Calculated properties

Formula & Space group & Functional & Remark & Result & measured \\
\hline
Fe2Gd2Br & No. 194 & DFT (r2SCAN) & the magnetic order is undecided & largest atomic moment 7.29 μB; magnetisation 1.30 T; size of the spin polarisation at Fermi level 17 %; lead of parallel spins over the best other order -135 meV per magnetic atom & - \\
triiron silicide (Fe3Si) & No. 225 & DFT (r2SCAN) & - & largest atomic moment 2.65 μB; magnetisation 1.718 T; size of the spin polarisation at Fermi level 40 %; lead of parallel spins over the best other order 80 meV per magnetic atom & ordered moment 1.2 μB (for Fe), saturation magnetisation 1.24 T \\
CrFeTeO6 & No. 65 & DFT (r2SCAN) & - & largest atomic moment 3.90 μB; magnetisation 0.00 T; lead of parallel spins over the best other order -81 meV per magnetic atom & - \\
LNO327 (La3Ni2O7) & No. 63 & DFT (r2SCAN) & - & largest atomic moment 1.39 μB; magnetisation 0.00 T; lead of parallel spins over the best other order -35 meV per magnetic atom & ordered moment 0.66 μB (powder, for Ni, 4 K, muon spin rotation) \\
TiCr2S4 & No. 12 & DFT (r2SCAN) & the magnetic order is undecided & largest atomic moment 2.97 μB; magnetisation 0.75 T; size of the spin polarisation at Fermi level 16 %; lead of parallel spins over the best other order 1 meV per magnetic atom & - \\
Heusler SnTiCo2 & No. 225 & DFT (r2SCAN) & - & largest atomic moment 1.25 μB; magnetisation 0.42 T; size of the spin polarisation at Fermi level 100 %; lead of parallel spins over the best other order 122 meV per magnetic atom & ordered moment 1.03 μB (for Co, Moment per Co), saturation moment per atom 0.48 μB \\
RhCoCa3O6 & No. 167 & hybrid DFT (HSE06) & - & largest atomic moment 2.70 μB; magnetisation 0.00 T; lead of parallel spins over the best other order -1 meV per magnetic atom & ordered moment 3.7 μB (for Co, along c, ordered trigonal prismatic Co site, neutron diffraction), saturation moment per atom 0.3636 μB (in a saturating field, field-induced saturation magnetisation) \\
CuBa2SeO6 & No. 139 & hybrid DFT (HSE06) & - & largest atomic moment 0.75 μB; magnetisation 0.00 T; lead of parallel spins over the best other order -23 meV per magnetic atom & - \\